Simulation summary

HfO₂ (hafnium oxide) (P4₂/nmc, No. 137), (100) surface, 7.2 Å film
functional: MACE-MPA-0 (machine-learned potential)
surface energy γ: 0.97 J m⁻²

In₃Al₂GaP₃As₃ (Cm, No. 8)
functional: PET-OMAD-S (machine-learned potential)
shear modulus (VRH average): 30.56 GPa
Hill-averaged Young's modulus: 79.29 GPa
largest normal-mode wavenumber at the simulation cell's Brillouin-zone center: 368.9 cm⁻¹
ΔH_mix relative to InAlPAs (R3m) and InGaPAs (R3m): 1.000 meV per atom

MnBr₂ (manganese(II) bromide), manganese-site lithium in a sheet, 25% Li
functional: DFT (PBE)
E_vac − E_F: 6.07 eV

Al₂InGa₃N₃P₃ (P31m, No. 157), neutral phosphorus vacancy defect (next to 1 Al and 3 Ga), 36-atom cell, from the pure elements
functional: DFT (LDA)
formation enthalpy: 1.34 eV

In2GaTe4 (P3m1)
functional: PBE+rVV10L
average DOS within approximately ±0.2 eV of the Fermi level: 0.468 states/eV per atom

Al (Fm-3m)
functional: DFT (PBEsol)
volume per atom: 16.2 A^3/atom
measured: volume = 16.60 Å³/atom (diffraction)

MnNiTe₂ (P3̄m1, No. 164)
functional: DFT (PBE)
net magnetic moment μ: 0.81 μB/atom

wurtzite InN (P63mc), (11-20) surface, 8.8 Å film
functional: RPBE
remark: doubtful: it includes the strain energy of another functional's geometry
surface energy γ: 1.14 J m⁻²

β-gallium(II) sulfide (P6₃/mmc, No. 194), atomically thin sheet, 1 layer
functional: PBE+D3(BJ)
average nearest-neighbour interatomic distance: 2.346 Å
vertical distance between the top and bottom atoms: 4.656 Å
lattice parameter a: 3.589 Å

ThPd2H2 (P6/mmm), (11-20) surface, 6.9 Å film
functional: DFT (PBEsol)
surface energy γ: 1.34 J m⁻²

Bi₂Sb₂SeTe₅ (C2/m, No. 12), atomically thin sheet, 3 layers
functional: SevenNet-0+D3(BJ) (machine-learned potential)
cleavage energy: 0.40 J m⁻²

C14 HfAl₂ (101̄0) surface, 13.5 Å film
functional: DFT (PBEsol)
surface energy γ: 1.86 J m⁻²

1T-hafnium diselenide (P3̄m1, No. 164), atomically thin sheet, 3 layers
functional: PBE+D3(BJ)
E_vac − E_CBM: 5.06 eV

Ni₂GeSi (010) surface (Pmc2₁, No. 26), 17.2 Å film
functional: DFT (PBE)
E_vac − E_F: 4.33 eV

FeCoNiAl (P4mm), (110) surface, 6.1 Å film
functional: DFT (PBEsol)
E_vac − E_F: 4.85 eV

Sc₂TiSiO₇ (Cm, No. 8)
functional: WC
remark: doubtful: it includes the strain energy of another functional's geometry
ΔH_mix relative to Sc₂Si₂O₇ (C2/m) and Sc₂Ti₂O₇ (C2/m): 7.321 meV per atom

TaNb₂N₃ (P6̄m2, No. 187), neutral interstitial carbon atom, 24-atom cell
functional: DFT (PBEsol)
average DOS within approximately ±0.4 eV of the Fermi level: 0.207 states/eV per atom

SnGe₄CSi₁₄ (P1, No. 1)
functional: DFT (r2SCAN)
calculated band gap: 0.53 eV

LiCa₃MgB₃N₆ (R3̄m, No. 166)
functional: PET-OMat-S (machine-learned potential)
enthalpy of formation: -1.11 eV atom⁻¹

PtAl (P4/mmm), (101) surface, 12.8 Å film
functional: DFT (PBE)
surface energy γ: 1.00 J m⁻²

AlGa₂As₃ (I4̄m2, No. 119), neutral gallium vacancy defect, 54-atom cell
functional: RPBE
remark: doubtful: the moment doesn't fit the electron count, so bands are partly filled on this k-mesh
calculated largest gap near E_F: 0.643 eV
calculated ε(lowest unoccupied) − ε(highest occupied): 0.000 eV

MnCr2O4 (F-43m)
functional: PW91+U
largest on-site spin moment: 4.537 μB

GaB₃P₄ (P4̄3m, No. 215)
functional: SevenNet-0 (machine-learned potential)
shear modulus (VRH average): 41.85 GPa
Hill-averaged Young's modulus: 111.1 GPa
largest normal-mode wavenumber at the simulation cell's Brillouin-zone center: 554.4 cm⁻¹
ΔH_mix relative to BP (F4̄3m) and GaP (F4̄3m): 159.4 meV per atom
ν (Hill average): 0.328
empirically estimated Vickers hardness: 6.319 GPa

GeBi2Te4 (R3m), sheet, 1 layer
functional: rVV10
remark: doubtful
E_vac − E_CBM: 4.48 eV

Cs₂PtC₂ (112̄0) surface (P3̄m1, No. 164), 11.2 Å film
functional: DFT (PBEsol)
average nearest-neighbour interatomic distance: 2.136 Å
slab thickness between the outermost nuclei: 8.664 Å
shortest interatomic distance: 1.275 Å

titanium dioxide-II (001) surface, 9.8 Å film
functional: DFT (PBEsol)
ionization potential (IP): 7.02 eV
measured: TiO2 (P42/mnm): ionisation energy = 7.36 eV (single crystal, (001) face, photoelectron spectroscopy)

PbCdSe₂ (R3̄m, No. 166), neutral lead vacancy defect, 28-atom cell, from the pure elements
functional: PET-MAD-S 1.6 (machine-learned potential)
formation enthalpy: 1.89 eV

In₆Te₇Se (C2/m, No. 12), close pair
functional: r2SCAN+D3(BJ)
average DOS within approximately ±0.4 eV of the Fermi level: 0.219 states/eV per atom
pair interaction energy (negative = attractive): -0.015 eV

alpha-gallium fluoride, fluorine-site sulfur, 16.7% S
functional: PBEsol+D3(BJ)
total spin moment per cell: 1 μB
largest on-site spin moment: 0.547 μB

GaAl₃N₄ (Pm, No. 6), aluminum-site zinc (site 3 of 3), 1 in 12
functional: DFT (LDA)
remark: doubtful: the moment doesn't fit the electron count, so bands are partly filled on this k-mesh
total spin moment per cell: 0.802 μB
largest on-site spin moment: 0.220 μB

L12 Ni₃Fe (111) surface, 4.1 Å film
functional: vdW-DF-cx
average DOS within approximately ±0.2 eV of the Fermi level: 1.240 states/eV per atom
spin polarization ratio near the Fermi energy: -67.86 %
largest on-site spin moment: 2.885 μB

wurtzite cadmium telluride (P6₃mc, No. 186)
functional: DFT (PBE)
calculated largest gap near E_F: 0.606 eV
calculated ε(lowest unoccupied) − ε(highest occupied): 0.606 eV
measured: CdTe (P63mc): band gap = 1.47 eV (film, UV-Vis absorption)